DFT results

At the HSE06+D3(BJ) level, InSb3Se2Te4 [R3m] shows a calculated band gap of 0.43 eV.
At the HSE06 level, ordered Ba0.5Sr0.5WO4 [I-4] (remark: doubtful: it includes the strain energy of another functional's geometry) shows a BaWO4–SrWO4 mixing energy (I41/a endmembers as reference) of 8.938 meV per atom.
According to MACE-MPA-0 (machine-learned potential), Ti3Ir2Ga3 [P-62m] has a G_VRH of 54.84 GPa, a Hill-averaged Young's modulus of 144.8 GPa, an elastic tensor component C11 of 196.3 GPa, an elastic tensor component C12 of 109.2 GPa, an elastic tensor component C13 of 93.22 GPa and an elastic tensor component C33 of 220.1 GPa.
According to LDA, CsKSn2O3 [C2] (remark: doubtful: it includes the strain energy of another functional's geometry) has a ΔHf of -1.53 eV/atom.
At the AM05 level, SrCaO2 [P-4m2] shows a mean electronic dielectric constant ε∞ of 3.345, a static refractive index n(0) averaged over directions of 1.829 and a birefringence Δn (ne − no) of 0.004.
According to rMS-RPBEl, PtCu [Pmmn] has an atomic volume of 13.4 Å³ per atom.
At the r2SCAN level, AgSnF6 [P-1] (+1.5% biaxial strain in the (001) plane) (remark: doubtful: two programs disagree under PBEsol) shows an atomic volume of 14.9 Å³ per atom. Experimentally, unstrained AgSnF6 (P-1) has a volume of 14.73 Å³/atom (diffraction).
At the PBEsol level, RuRh2Al3 [P4/mmm] shows a ΔHf of -0.97 eV/atom.